Simulation summary

CdCo4O5 (space group Cm) | DFT (PBE) | net magnetization 1.1 Bohr magnetons per atom
rhombohedral ZrSc₂BaO₆ (space group R32, rhombohedral) | DFT (PBE) | cell volume per atom 14 Å³ per atom
trigonal Mo₂VCsO₈ (space group P-3m1, trigonal) | PBEsol+U | net magnetization 0.2 Bohr magnetons per atom
ZnIn2Te4 (space group I-4), at 6 GPa | DFT (PBEsol) | lattice parameter a 5.854 Å | c 11.65 Å | ρ_calc 6.697 g/cm^3 | mean nearest-neighbour (NN) spacing 2.618 Å | shortest Zn–neighbor distance in the first coordination shell 2.568 Å | maximum first-shell bond length around zinc 2.568 Å; vs measured: ZnIn2Te4 (I-4) at ambient pressure: a = 6.11, c = 12.22 Å; ZnIn2Te4 (thiogallate, I-4) at ambient pressure: density = 5.82 g/cm³
tetragonal Ta₃Ge₅ (space group P4/mmm, tetragonal) | PET-OMAD-S (machine-learned potential) (remark: without LO-TO splitting) | highest optical phonon frequency at Γ 206 cm⁻¹
hexagonal ordered W₀.₇₅Mo₀.₂₅S₂ (space group P-6m2, hexagonal) | rVV10 | polycrystalline shear modulus in the Voigt-Reuss-Hill approximation 38.21 GPa | VRH-averaged elastic modulus E 94.38 GPa | elastic stiffness constant C11 221.5 GPa | elastic stiffness constant C12 53.65 GPa | elastic stiffness constant C13 12.91 GPa
orthorhombic NiCoSi₂ (space group Pmn2₁, orthorhombic), +2% (001) biaxial strain | DFT (PBEsol) | cell volume per atom 12 Å³ per atom
alpha-germanium(II) sulfide | PET-OMat-S (machine-learned potential) (remark: doubtful: it includes the strain energy of another functional's geometry) | ΔE_f -0.3 eV atom⁻¹; vs measured: formation enthalpy = -69 kJ/mol (orthorhombic)
Cs2PbSnCl6 (space group P4/mmm) | MACE-MPA-0 (machine-learned potential) | ΔE_f -1.6 eV atom⁻¹
orthorhombic GaB₅N₄Sb₂ (space group Amm2, orthorhombic) | DFT (LDA) (remark: doubtful: it includes the strain energy of another functional's geometry) | ΔE_f 0.0 eV atom⁻¹
orthorhombic Fe₂BaP₂I₂ (space group Immm, orthorhombic), non-spin-polarized | DFT (PBEsol) | cell volume per atom 26 Å³ per atom
trigonal ordered Sc₀.₂₅In₀.₂₅Al₀.₅N (space group P3m1, trigonal), (10-10)-plane biaxial strain: -3%, cell clamped out of plane | hybrid DFT (HSE06) | theoretical direct band gap 2.869 eV
ordered BiInSe₁.₅Te₀.₅S, nanosheet | HSE06@PBE (remark: doubtful) | electron affinity χ 4.5 eV
tetragonal MoTiCa₂O₆ (space group P4/mmm, tetragonal), fixed Ca₂TiMnO₆ cell | DFT (PBEsol) | N(E_F) 0.240 states/eV per atom
tetragonal MoNi (space group P4/mmm, tetragonal) | DFT (PBEsol) | Debye temperature from elastic constants 452.5 K
monoclinic Ni₃Pd₃Rb₄S₈ (space group C2, monoclinic), -1% (001) biaxial strain | DFT (r2SCAN) | lattice parameter a 5.819 Å | b 26.99 Å | c 6.060 Å | ρ_calc 4.304 g/cm^3 | mean nearest-neighbour (NN) spacing 2.510 Å | shortest Pd–neighbor distance in the first coordination shell 2.340 Å
SrTiO3 (space group Amm2) | DFT (PBEsol) | cell volume per atom 12 Å³ per atom; vs measured: SrTiO3 (Pm-3m): volume = 11.91 Å³/atom (diffraction)
rhombohedral Al₂RuBiO₆ (space group R3, rhombohedral) | DFT (PBE) (remark: doubtful: it includes the strain energy of another functional's geometry) | ΔE_f -1.8 eV atom⁻¹
tetragonal AgCo (space group P4/nmm, tetragonal) | DFT (r2SCAN) | net magnetization 0.9 Bohr magnetons per atom
Sb2Cl3Br3 (space group Pm) | DFT (r2SCAN) (remark: doubtful: it includes the strain energy of another functional's geometry) | ΔE_f -0.8 eV atom⁻¹
monoclinic HfSrSb₆ (space group Cm, monoclinic), P = 1.5 GPa | DFT (PBE) | cell volume per atom 28 Å³ per atom
Mo2SSe3, sheet, +4% uniaxial strain along a shortest lattice vector, other dimensions held | Stillinger-Weber (force field) | strain energy per atom 15.16 meV/atom | in-plane uniaxial stress (+ tensile, − compressive) 3.805 N/m
cubic ordered Sr₀.₅Ca₀.₅SnO₃ (space group Fm-3m, cubic) | DFT (LDA) (remark: doubtful: it includes the strain energy of another functional's geometry) | ΔE_f -2.5 eV atom⁻¹
cubic ordered Ta₃Ga₀.₅Al₀.₅ (space group Pm-3, cubic) | PET-OMat-S (machine-learned potential) | bulk elastic modulus 180 GPa
Er5Co2Al2 (space group Pbam) | DFT (PBE) | ΔE_f -0.3 eV atom⁻¹
2H-carborundum, P = 10 GPa | CHGNet 0.3.0 (machine-learned potential) | cell volume per atom 10 Å³ per atom; vs measured: SiC (P63mc) at ambient pressure: volume = 10.34 Å³/atom (diffraction)
ordered ReSe₁.₅S₀.₅, nanosheet, in-plane ε_xx = ε_yy = +0.75% | DFT (PBE) (remark: doubtful) | electron affinity χ 3.9 eV
Pb2HfTiO6 (space group P4mm) | B3LYP | theoretical electronic band gap 4.1 eV
rhombohedral HfSSe (space group R3m, rhombohedral) | PET-OMat-S (machine-learned potential) | bulk elastic modulus 44 GPa
monoclinic NiFeMn₂ (space group P2/m, monoclinic), +0.8% (001) biaxial strain | MEAM (force field) | strain energy per atom 1.225 meV/atom | mean in-plane stress σ_∥ (positive = tensile) 2.020 GPa
rock-salt lanthanum monotelluride (space group Fm-3m, cubic) | DFT (LDA) | D(E) averaged from about 0.2 eV below to about 0.2 eV above E_F 0.642 states/eV per atom | ⟨v_F⟩ 6.969 10⁵ m/s | polycrystalline shear modulus in the Voigt-Reuss-Hill approximation 24.32 GPa | VRH-averaged elastic modulus E 65.13 GPa | elastic stiffness constant C11 175.4 GPa | elastic stiffness constant C12 13.43 GPa
trigonal Al₃NPAs (space group P3m1, trigonal) | MACE-MPA-0 (machine-learned potential) | wavenumber of the lowest-lying optical phonon at the Brillouin zone centre (negative if imaginary) 83.48 cm⁻¹